Simulation summary

4H-SiC (P63mc), -1.5% biaxial strain in the (0001) plane | PET-OMAD-S+D3(BJ) (machine-learned potential) | atomic volume 9.9 Å³ per atom [experiment: unstrained SiC (24-layer polytype, R3m): volume 10.37 Å³/atom (diffraction)]
Br3V, two-dimensional structure | GGA-PBE | net magnetic moment μ 0.50 Bohr magnetons per atom
Fe6NiPt (P4/mmm) | DFT-LDA | electronic DOS in a window of about ±0.2 eV centered on the Fermi energy 1.043 states/eV per atom | spin polarization near EF -53.25 % | maximum atom-resolved spin moment 2.648 Bohr magnetons
C2CrN2W3 (Fmm2), +2.4% biaxial strain parallel to (001) | GGA-PBEsol | atomic volume 10.0 Å³ per atom
IrPt (C2/m), at 4 GPa | GGA-PBE | maximum first-shell Pt–neighbour separation r_max 2.797 Å | ΔV/V0 -1.307 %
S2TeZn3 (I-4m2), -1.5% biaxial strain parallel to (001) | GGA-PBE | calculated band gap Eg 0.98 eV
MoSeTe3W (P3m1), -1.6% biaxial strain parallel to (0001) | rev-vdW-DF2 | unit cell dimension a 3.422 Å | lattice parameter c 13.92 Å | ρ_calc 8.727 g/cm^3 | average nearest-neighbor distance ⟨dNN⟩ 2.665 Å | shortest Te–neighbor distance in the first coordination shell 2.719 Å | maximum first-shell Te–neighbour separation r_max 2.722 Å
HfSn3O8 (Pmm2) | CHGNet 0.3.0 (machine-learned potential) | atomic volume 11.8 Å³ per atom